- cubic GaP, (110)-oriented surface, 11.5 Å film: MS2 ionization potential 5.58 eV [expt.: ionisation energy = 6.01 eV ((110) face)]
- pyrite-type OsS2 (Pa-3, no. 205), (001)-oriented surface, 8.5 Å film: PBE electron affinity 4.38 eV